According to DFT (PBEsol), a neutral vacant arsenic site (VAs) (site 1 of 3) in GaAl5P3As3 in #6 (24-atom cell, μ_i = μ_i(pure element)) (remark: doubtful) has a defect formation energy of 3.67 eV. At the SCAN+rVV10 level, BaPt2InSn in P21/m (remark: doubtful: it includes the strain energy of another functional's geometry) shows an energy of formation of -0.89 eV per atom. According to MEAM (force field), VPd3 in P63/mmc has a bulk modulus of 220 GPa. Measurements on VPd3 (I4/mmm) find a bulk modulus of 180.3 GPa (ultrasonic sound velocities at 10 MHz). According to r2SCAN meta-GGA, the (1 0 0) surface of LaRhNiP2 in #129 (film thickness 10.2 Å) has a mean distance to the nearest neighbour of 2.419 Å, a distance between the film's outermost nuclei of 8.724 Å and a shortest distance between two atoms of 2.165 Å. According to rVV10, the neutral tungsten self-interstitial (W(i)) in ordered WS0.25Te1.75 in #6 (24-atom supercell) has a calculated gap between filled and empty levels of 0.000 eV. At the HSE06 hybrid DFT level, Ti2AgAl3 in #156 shows a density of states within about 0.2 eV of the Fermi level of 0.463 states/eV per atom. According to rVV10, a neutral copper interstitial defect (Cu(i)) in BaP2O4H4 in #68 (44-atom supercell) has a net spin moment of the cell of 1 μB and a largest spin moment on one atom of 0.107 μB. According to DFT (PBEsol), an oxygen substitutional on fluorine (OF) (2-fold site) in AgBF5 in #85 (with 2.5% oxygen) has a density of states within about 0.4 eV of the Fermi level of 0.236 states/eV per atom.